DFT-PBEsol predicts that Mg<sub>4</sub>NSbBr<sub>2</sub> (I-4m2, tetragonal) (fixed Mg<sub>4</sub>NSbCl<sub>2</sub> cell) has a ⟨d<sub>NN</sub>⟩ of 2.394 Å and an average of the 4 shortest interatomic distances from the Br site of 2.647 Å. DFT-PBEsol predicts that CuRhLa<sub>2</sub>Sb<sub>4</sub> (P-4m2, tetragonal) has an atomic volume of 24.3 A^3/atom. DFT-PBE gives A-type Y<sub>2</sub>O<sub>3</sub> (P-3m1, trigonal) a calculated lowest direct bandgap of 4.406 eV. In experiments on Y2O3 (cubic, Ia-3), the band gap is 5.6 eV. SCAN predicts that NbVTaCN<sub>2</sub> (Amm2, orthorhombic) ((010) biaxial strain, ε = -3%) has a density of electronic states g(E) within roughly 0.4 eV on either side of the Fermi level of 0.314 states/eV per atom. optB86b-vdW gives Mo<sub>2</sub>HfSi<sub>6</sub> (C222, orthorhombic) an atomic volume of 14.3 A^3/atom. DFT-PBE predicts that CuAg<sub>3</sub>Cl<sub>2</sub>Br<sub>2</sub> (R-3m, rhombohedral) (at a pressure of 2 GPa) has a cell parameter a of 3.872 Å, a c-axis lattice parameter of 39.02 Å, a volumetric mass density of 6.074 g cm⁻³, a ⟨d<sub>NN</sub>⟩ of 2.735 Å, a minimum first-shell distance around Ag of 2.787 Å and a longest Ag–neighbour distance in the first coordination sphere of 2.858 Å. rSCAN gives Al<sub>2</sub>GaPAs<sub>2</sub> (P3m1, trigonal) ((0001) biaxial strain, ε = +2.25%) an atomic volume of 22.8 A^3/atom. MACE-MPA-0 (machine-learned potential) gives C15 HfNi2 (Fd-3m) an atomic volume of 13.9 A^3/atom. When HfNi2 (Fd-3m) is measured, the volume is 13.72 Å³/atom (diffraction). DFT-PBE predicts that a 2D sheet of ordered ScSbSe<sub>1.5</sub>Te<sub>1.5</sub> (remark: doubtful) has a VBM depth below vacuum of 5.48 eV. DFT-PBE predicts that ordered Zr<sub>0.5</sub>Ti<sub>0.5</sub>O<sub>2</sub> (Pc, monoclinic) has an average of the 7 shortest interatomic distances from the Ti site of 2.151 Å. DFT-PBE gives Ag<sub>4</sub>SrAs<sub>2</sub> (R-3m, rhombohedral) a volumetric mass density of 7.399 g cm⁻³, a ⟨d<sub>NN</sub>⟩ of 2.785 Å, a cell parameter a of 4.615 Å, a c-axis lattice parameter of 24.42 Å and an average of the 10 shortest interatomic distances from the As site of 3.004 Å. In experiments on it, a = 4.556 Å (single crystal, single-crystal X-ray diffraction). vdW-DF-cx predicts that AlAgO<sub>2</sub> (P4/mmm, tetragonal) has an E<sub>form</sub> of -1.47 eV/atom. GLLB-SC gives PtK<sub>2</sub>C<sub>2</sub> (P-3m1, trigonal) ((0001) biaxial strain, ε = -1%) (remark: doubtful: the differences between the cells may be largely numerical noise or rounding) an average electron effective mass of 0.37 m₀. PET-OMat-S (machine-learned potential) predicts that ordered Si<sub>0.5</sub>Ge<sub>0.5</sub> (R-3m, rhombohedral) ((10-10) biaxial strain, ε = +2%) has an atomic volume of 22.6 A^3/atom. MACE-MPA-0 (machine-learned potential) predicts that Pb<sub>3</sub>CuZr<sub>5</sub> (P6<sub>3</sub>/mcm, hexagonal) (at a pressure of 2 GPa) has a lowest ω<sub>opt</sub>(Γ) (< 0 if imaginary) of 28.22 1/cm. PET-OMat-S (machine-learned potential) gives Mo3B (Cmcm) (remark: without LO-TO splitting) a highest phonon wavenumber at q = 0 (without LO–TO splitting) of 560 1/cm. PBE+D3 predicts that Na2LuAgI6 (Fm-3m) has an average electron effective mass of 0.38 m₀. r2SCAN+D3(BJ) predicts that ordered W<sub>0.5</sub>Mo<sub>0.5</sub>S<sub>0.75</sub>Te<sub>1.25</sub> (Pm, monoclinic) (+0.75% axial strain in the [100] direction) has a longest W–neighbour distance in the first coordination sphere of 2.731 Å and an avg. transverse strain ε<sub>T</sub> of -0.150 %. DFT-PBE gives FeRu (Pm-3m, cubic) a net magnetization of 1.50 Bohr magnetons per atom. DFT-PBEsol gives inverse perovskite Ba3PbO (Pm-3m) a cell parameter a of 5.411 Å, a volumetric mass density of 6.658 g cm⁻³ and a ⟨d<sub>NN</sub>⟩ of 2.930 Å. In experiments on Ba3PbO (Pm-3m), a = 5.459 Å (antiperovskite). MACE-MPA-0 (machine-learned potential) gives rutile (TiO<sub>2</sub>) (+1% axial strain in the [001] direction) an atomic volume of 10.7 A^3/atom. Experiment gives unstrained TiO2 (P42/mnm) a volume of 10.40 Å³/atom (diffraction). DFT (LDA) predicts that monoclinic PdPtCo₂O₄ (C2/m) ((010)-plane biaxial strain: +2%, cell clamped out of plane) has a ⟨d<sub>NN</sub>⟩ of 1.917 Å, a minimum first-shell distance around Co of 1.880 Å and a longest Co–neighbour distance in the first coordination sphere of 1.902 Å. r2SCAN+D4 gives BiLiO<sub>3</sub> (R-3, rhombohedral) an atomic volume of 12.2 A^3/atom. PBE+D3(BJ) predicts that MoNbS<sub>2</sub>Se<sub>2</sub> (P-6m2, hexagonal) has an atomic volume of 19.1 A^3/atom. DFT-PBE gives Bi<sub>2</sub>LaLi (P4/nmm, tetragonal) (+0.75% axial strain in the [110] direction) an atomic volume of 28.7 A^3/atom. PBE+SOC predicts that cadmoselite (CdSe) has an atomic volume of 29.7 A^3/atom. Experimentally, it has a volume of 28.05 Å³/atom (diffraction). PBE+U gives FeBaLiF<sub>6</sub> (P-31c, trigonal) a calculated k-mesh bandgap (can be wider than the actual bandgap, values under 0.1 eV given as 0) of 4.10 eV. r2SCAN+D3(BJ) gives ordered In<sub>0.5</sub>Ga<sub>0.5</sub>Se (P3m1, trigonal) ((0001) biaxial strain, ε = +1.5%) a harmonic average of the effective mass of holes over crystal directions of 0.243 m₀, an E<sub>strain</sub> of 3.494 meV per atom and a mean in-plane stress σ<sub>∥</sub> (positive = tensile) of 1.447 GPa. mBJ predicts that ZnCdMgO<sub>3</sub> (P2<sub>1</sub>, monoclinic) ((001) biaxial strain, ε = +3%) has a calculated band-gap energy of 2.65 eV. CHGNet 0.3.0 (machine-learned potential) predicts that alpha-WO<sub>3</sub> (P4/ncc, tetragonal) (remark: doubtful) has an atomic volume of 14.5 A^3/atom. In the lab, WO3 (P4/ncc) shows a volume of 13.74 Å³/atom (diffraction). DFT-r2SCAN gives rhombohedral K₄ZnAsP (R3m) (+3% uniaxial deformation along [112̄0]) an atomic volume of 35.9 A^3/atom. vdW-DF-cx predicts that zinc-blende ZnS has a ΔE (vs. R3m phase) of 0.21 meV per atom.